Calculated properties

r²SCAN run on Mo3WO6 (R3) finished: atomic volume = 10.5 A^3/atom
MACE-MPA-0 (machine-learned potential) run on Cu3Au-type Mn3Sb finished: atomic volume = 14.1 A^3/atom
GGA-PBEsol run on B19 WIr (Pmma) finished: atomic volume = 14.7 A^3/atom [observed: volume = 14.78 Å³/atom (diffraction)]
HSE run on InAl2As2Sb (Cm) finished: atomic volume = 26.6 A^3/atom
SevenNet-l3i5 (machine-learned potential) run on K2Na2PbO4 (C2/m) finished: atomic volume = 17.8 A^3/atom
r²SCAN run on Ca3AuSn3Ge2 (P-62m) finished: atomic volume = 24.7 A^3/atom
r²SCAN run on KTl2F7 (Cmmm) finished: atomic volume = 16.5 A^3/atom
r²SCAN run on VPd (P4/mmm) finished: atomic volume = 13.9 A^3/atom
r²SCAN run on Mg5CdSSe5 (P31m) finished: atomic volume = 26.0 A^3/atom
GGA-PBEsol run on AuSn3Sb (P21/c) finished: atomic volume = 26.7 A^3/atom
HSE run on K2NaNbSe4 (I-42m) finished: atomic volume = 30.6 A^3/atom
PET-OMat-S (machine-learned potential) run on Ti3Co3NiPtAl2 (Cm) finished: atomic volume = 13.4 A^3/atom
r2SCAN+rVV10 run on AgCu2Al (Pmmn) finished: atomic volume = 13.4 A^3/atom
GGA-PBEsol run on Ir5Pt3Ni2 (Cm) finished: atomic volume = 13.7 A^3/atom
HSE run on Y3BiC6N12 (R3) finished: atomic volume = 16.6 A^3/atom
OFR2 run on titanium monosilicide (TiSi) (C2/c) finished: atomic volume = 14.6 A^3/atom